Cr2Tl (I4/mmm) / PBE / N(E) within ~0.2 eV of EF 0.968 states/eV per atom / Fermi-surface average of vF 2.888 10⁵ m/s
cubic CsKAgLaCl6 (No. 216) / PBE / V/N 33.5 Å3/atom
hexagonal HfV4C3 (No. 194), +2% uniaxial strain along [0001], other dimensions held / PBEsol / calculated electronic band gap 0.00 eV
cubic lead titanate / HSE06 / calculated minimum direct band gap 2.764 eV
monoclinic Fe3NiP4 (No. 6) / PBE / formation energy -0.59 eV per atom
tetragonal Hf2TiVN4 (No. 99), at 4 GPa / r2SCAN / V/N 10.4 Å3/atom
wurtzite zinc sulfide (No. 186) / LDA / hole effective mass mh* harmonically averaged over directions 0.419 mₑ; vs experiment: hole mass 1.4 m_e (along c, top)
MnCoGa2 (Fm-3m) / PBEsol / N(E) within ~0.2 eV of EF 1.526 states/eV per atom / Fermi-surface average of vF 1.496 10⁵ m/s / spin polarization near the Fermi level -82.13 % / largest on-site spin moment 1.464 μ_B
FeB-type lanthanum monosilicide (No. 62) / optB86b-vdW / calculated electronic band gap 0.00 eV; vs experiment: band gap 0 eV (metallic, no gap)
orthorhombic GeS (Pnma), +3% biaxial strain in the (100) plane / GW (G₀W₀@PBE) / calculated minimum direct band gap 1.978 eV; vs experiment: unstrained GeS (Pnma): smallest direct gap 1.6 eV (single crystal, room-temperature absorption)
orthorhombic scandium tantalate (No. 36), +1% biaxial strain in the (001) plane / SevenNet-l3i5 (machine-learned potential) / V/N 13.3 Å3/atom
trigonal Pd2Mg3 (No. 164), on the lattice of Pd2In3 / LAK / N(E) within ~0.2 eV of EF 0.375 states/eV per atom
monoclinic Fe3CoB4 (No. 6), +3% uniaxial strain along [010] / PBE / V/N 8.0 Å3/atom
tetragonal YIn3Te4 (No. 97) / r2SCAN / formation energy -0.53 eV per atom
3R-MoS2 (R3m) / HSE06@PBE / calculated electronic band gap 1.24 eV
orthorhombic TiVSi4 (No. 38), +2.4% biaxial strain in the (010) plane, other dimensions held / vdW-DF-cx / N(E) within ~0.2 eV of EF 0.525 states/eV per atom
cubic V3O4 (No. 227), -2.4% biaxial strain in the (001) plane / AM05 / net magnetic moment μ 0.92 Bohr magnetons per atom
SiSb2 (Pa-3) / PBEsol / formation energy 0.19 eV per atom
FePt2Ni (P4/mmm), +1% biaxial strain in the (110) plane / EAM (force field) / V/N 12.8 Å3/atom
HgS (P63mc), -2% uniaxial strain along [11-20] / PW91 / calculated electronic band gap 0.00 eV; vs experiment: unstrained HgS (α (cinnabar, hexagonal), P3121): band gap 2.0 eV
trigonal ZrTi2N3 (No. 164) / r2SCAN (remark: doubtful: it includes the strain energy of another functional's geometry) / formation energy -1.93 eV per atom
cubic tantalum monoboride (No. 225) / PBEsol / V/N 11.9 Å3/atom; vs experiment: TaB (Cmcm): volume 11.21 Å³/atom (diffraction)
monoclinic NaLi2Bi3S6 (No. 12), -1.5% biaxial strain in the (010) plane / PBE+D4 / V/N 21.5 Å3/atom
GeHf2O6 (C222) / PBEsol (remark: doubtful) / hole effective mass mh* harmonically averaged over directions 2.748 mₑ
monoclinic HfSnGeSi3N8 (No. 6), at 6 GPa / PBE / a-axis length 7.844 Å / unit-cell parameter b 3.081 Å / lattice parameter c 7.907 Å / theoretical density 5.450 g/cc / average nearest-neighbour interatomic distance 1.793 Å / shortest N–X distance (X in the first shell) 1.690 Å
trigonal SnGe5Si2 (No. 156), -1.5% uniaxial strain along [0001] / r²SCAN+D3(BJ) / calculated electronic band gap 0.00 eV
hexagonal chromium disilicide / PBEsol (remark: doubtful: it includes the strain energy of another functional's geometry) / formation energy -0.46 eV per atom; vs experiment: formation enthalpy -80 kJ/mol (298 K)
trigonal HfZrTaN3 (No. 164) / PBEsol / formation energy -1.69 eV per atom
hexagonal Ga3V3N8 (No. 174), +1.5% uniaxial strain along [0001] / MACE-MPA-0 (machine-learned potential) / strain-induced change in total energy 1.627 meV/atom / uniaxial stress (tension positive) 2.614 GPa
Rb2Se3 (Cmc21), -0.75% uniaxial strain along [010] / vdW-DF-C09 / CBM effective mass 0.52 mₑ
orthorhombic HfZrTi2Se8 (No. 25), +2% biaxial strain in the (001) plane, other dimensions held / GFN1-xTB (tight binding) / strain-induced change in total energy 9.758 meV/atom / mean in-plane stress σ∥ (positive = tensile) 3.088 GPa
Sn2SiGeO8 (Pmmm), +1% biaxial strain in the (001) plane / PBE+D3 / calculated minimum direct band gap 0.785 eV